[hybrid DFT (HSE06)] CdF6Tl2Zn in P4/mmm, tetragonal, ε_biax = +2.4% in the (001) plane: cell volume per atom = 16.7 A^3/atom
[DFT-PBEsol] Cr4In in P-1, triclinic (remark: doubtful: it relaxed to a cell whose proportions differ from the given one's by over 8%): cell volume per atom = 12.8 A^3/atom
[HSE12] AlHfNi6 in P-6m2, hexagonal: cell volume per atom = 11.8 A^3/atom
[DFT (LDA)] fcc iridium: cell volume per atom = 13.9 A^3/atom [lab value: volume = 14.15 Å³/atom (diffraction)]
[r²SCAN+D4] CdI2-type silicon disulfide in P-3m1, trigonal: cell volume per atom = 18.3 A^3/atom [lab value: SiS2 (I-42d): volume = 21.34 Å³/atom (diffraction)]
[MS2] AlCdSbSe in R3m, rhombohedral: cell volume per atom = 28.7 A^3/atom
[HISS] HgS2Se2Zn3 in Pm, monoclinic: cell volume per atom = 22.5 A^3/atom
[DFT (r2SCAN)] AgCuTi4Zr6 in I4/mmm, tetragonal: cell volume per atom = 19.8 A^3/atom